DFT results

tetragonal Ir1 Rh1 W2 [I4/mmm] by r²SCAN => ab-plane electron-phonon resistivity at 300 K 7.799 μΩ cm, c-axis electron-phonon resistivity at 300 K 8.354 μΩ cm, dimensionless electron–phonon coupling λel-ph 0.358, 300 K electron mean free path 12.53 nm
trigonal Hg1 Mg3 Mn2 Se6 [P3m1] by HSE06 (remark: not the ground state) => wavenumber of the lowest-lying optical phonon at the Brillouin zone centre (negative if imaginary) 22.71 cm⁻¹
In4AlAs4Sb [R3m] by r²SCAN (remark: without LO-TO splitting) => highest optical phonon frequency at Γ 357 cm⁻¹
HfSnGe2O8 [P2/m] by r²SCAN => direction-averaged hole mass mh (harmonic mean) 1.540 m_e
monoclinic tritin tetroxide [P2₁/c], +3.6% biaxial strain parallel to (100) by LDA (remark: without LO-TO splitting) => highest optical phonon frequency at Γ 649 cm⁻¹ [experimental value: Sn3O4 (monoclinic, P21/c): highest zone-centre phonon 700 cm⁻¹ (film, 295 K, Raman)]
monoclinic Mg2 Se3 Sn2 Te1 [Cm] by MS0 (remark: doubtful: it includes the strain energy of another functional's geometry) => formation energy per atom -0.71 eV/atom
trigonal Cd6 Se5 Te1 [P31m] by PET-MAD-S 1.6 (machine-learned potential) => formation energy per atom -0.73 eV/atom
rhombohedral Be1 S3 Te1 Zn3 [R3m] by HSE12 => compression modulus 72 GPa